First-principles data

InLuFr2I6 [#225]; r²SCAN; direction-averaged optical dielectric constant 3.913; directionally averaged long-wavelength refractive index 1.978; Δn (n_e − n_o) 0.000
orthorhombic BeSiN2 [#33], under an applied pressure of 10 GPa; DD-PBE0; theoretical VBM–CBM gap 7.09 eV
RhRuP [#216]; PET-OMAD-S (machine-learned potential); heat of formation -0.59 eV per atom
AgZn2Ga [R3m], +3.38% shear strain between [1-100] and [11-20]; r²SCAN; average distance from each atom to its closest neighbor 2.708 Å; min. Ag–1NN distance 2.722 Å; longest Ag bond length in the first coordination shell 2.962 Å
BeO [P42/mnm], +3% biaxial strain in the (110) plane; HSE06; theoretical VBM–CBM gap 8.56 eV [experimental value: unstrained BeO (P63mc): band gap = 10.6 eV]
Se4O9 [#148]; LDA; theoretical direct band gap 1.686 eV
Pd2Cl5F3 [#8], under biaxial strain of -3.6% in the (001) plane; r²SCAN; theoretical direct band gap 0.381 eV
SnPb4S3Se2 [#44], under biaxial strain of -3% in the (100) plane; HSE12s+SOC; strain energy 11.33 meV per atom; average of the two in-plane principal stresses (tension taken as positive) -2.718 GPa
BeCd3Te3Se [R3m]; PBEsol (remark: doubtful); static relative permittivity 11.4
Co4Si [#87]; PBEsol; magnetic moment per atom 0.83 Bohr magnetons per atom
Sr2Ru4Ge2AsP [Amm2]; LDA; average DOS within approximately ±0.4 eV of the Fermi level 0.455 states/eV per atom; mixing energy relative to SrRu2GeP and SrRu2GeAs in the I4mm structure -0.458 meV per atom
SrSn2Te3 [P-3m1]; HSE06; theoretical direct band gap 1.074 eV
Zn4CaSe5 [#119]; HSE06; theoretical direct band gap 2.446 eV
NbZr2N3 [#164]; PBEsol; cell volume per atom 11.3 A^3/atom
PbBaFr2F6 [#146]; PBEsol; transverse sound velocity v_t of the polycrystalline aggregate 1.209 km s⁻¹; Debye temperature from elastic constants 141.8 K
Ga3Ir2Ti3 [#189], in the Ti3Co2Ga3 lattice; HSE06; lowest q = 0 optical phonon frequency ν_opt (minus sign if imaginary) 123.0 cm-1
CsBrCl2 [#194]; PBEsol+D4; harmonic mean of the directional hole effective masses 1.997 m_e; stiffness matrix element C11 28.79 GPa; stiffness matrix element C12 26.09 GPa; stiffness matrix element C13 12.74 GPa; stiffness matrix element C33 11.45 GPa
Al2Se3 [Cc]; AM05; heat of formation -0.78 eV per atom [experimental value: formation enthalpy = -566.9 kJ/mol, or -1.175 eV/atom (monoclinic, 298.15 K)]
Cu2SrSiS3Se [#1], under biaxial strain of -0.8% in the (001) plane; PBEsol; theoretical direct band gap 1.582 eV
Al3GaIn2Sb6 [#157]; r²SCAN (remark: doubtful); static relative permittivity 13.3
cubic TaKO3, strained +2.4% in shear between [001] and [110]; HSEsol; theoretical direct band gap 4.097 eV; strain energy 2.459 meV per atom; shearing stress 2.643 GPa [experimental value: unstrained TaKO3 (Pm-3m): smallest direct gap = 4.15 eV (295 K, spectroscopic ellipsometry)]
PdInAu2Sb2 [#160]; OFR2; cell volume per atom 22.7 A^3/atom
GaZr4GeC2 [#187], in the Zr4GaSnC2 lattice; HSE06; average DOS within approximately ±0.2 eV of the Fermi level 0.291 states/eV per atom
SrCaPt2Ga [Imm2], -1.5% biaxial strain in the (010) plane; r²SCAN (remark: without LO-TO splitting); ω_max(Γ) 222 cm-1